DFT results

Q: What does optB86b-vdW give for an atomically thin sheet of ZrSe3 (+1.6% equibiaxial in-plane strain)?
A: The ionization potential is 5.56 eV.

Task: estimate the revPBE result for ZrIrSi2 (Pmn2_1) (lattice parameters set to TiIrSi2 values).
Answer: electronic density of states near the Fermi level (within about 0.2 eV) 0.427 states/eV per atom

Q: What does GGA-PBE give for NaNbO3 (Amm2) (remark: doubtful)?
A: The hole conductivity effective mass (directional harmonic mean) is 1.605 m_e.

Task: estimate the GGA-PBE result for PbSiC2 (P3m1).
Answer: length of lattice vector a 3.407 Å, unit-cell edge length c 5.710 Å, D_calc 7.503 g/cm^3, ⟨d_NN⟩ 1.987 Å, shortest center-to-vertex distance in the Pb coordination polyhedron 2.196 Å and d_max from Pb to its first coordination shell 2.326 Å

Q: What does GGA-PBEsol give for YAlN2 (P3m1)?
A: The compression modulus is 138 GPa.

Task: estimate the DFT-LDA result for Pb2SnZn2S5 (R3m).
Answer: formation energy per atom -0.59 eV atom⁻¹

Q: What does PET-OMat-S (machine-learned potential) give for Ba2PCl (R-3m) (uniaxial strain ε = +1.5% along [1-100]) (remark: without LO-TO splitting)?
A: The highest Γ-point phonon frequency is 215 cm^-1.

Task: estimate the r²SCAN result for Si4GeSn3 (P2) ((001) in-plane biaxial strain of -3%, no out-of-plane cell relaxation).
Answer: electronic density of states near the Fermi level (within about 0.2 eV) 0.020 states/eV per atom, strain energy E_s 24.21 meV/atom and average in-plane normal stress (+ tensile, − compressive) -5.413 GPa

Q: What does rigid-ion Morse (force field) give for rutile SnO2 (-1.2% biaxial strain parallel to (110))?
A: The atomic volume is 11.7 A^3/atom.
Measurements on unstrained SnO2 (P42/mnm) find a volume of 11.91 Å³/atom (diffraction).

Task: estimate the PET-OMat-S (machine-learned potential) result for CaMnBi2 (I-4m2) (+1.5% uniaxial strain along [100]).
Answer: strain energy E_s 0.927 meV/atom and uniaxial tensile stress (negative in compression) 0.764 GPa

Task: estimate the r2SCAN+D3(BJ) result for InGaSe2 (R3m) (+3% uniaxial strain along [1-100]) (remark: without LO-TO splitting).
Answer: highest Γ-point phonon frequency 266 cm^-1

Task: estimate the r²SCAN result for Sn2Si3CGe4 (Imm2) (+1% biaxial strain parallel to (001)).
Answer: atomic volume 21.6 A^3/atom